DFT results

Formula & Symmetry & System & Functional & Result & experiment \\
\hline
orthorhombic molybdenum phosphide MoP2 & Cmc2_1 & -0.8% biaxial strain parallel to (001) & PBEsol & calculated band-gap energy 0.0 eV & unstrained MoP2 (orthorhombic Cmc21): band gap = 0 eV (metallic, no gap) \\
rhombohedral chromium nickel fluoride CrNiF6 & R-3 & -3% biaxial strain parallel to (0001) & r²SCAN & V/N 11 Å³/atom & - \\
hexagonal intermetallic Cu6BiSn & P-6m2 & - & r²SCAN & formation energy 0.1 eV/atom & - \\
rhombohedral strontium cobalt nickel oxide SrCoNi3O8 & R-3m & - & PBEsol & magnetic moment 0.1 μB per atom & - \\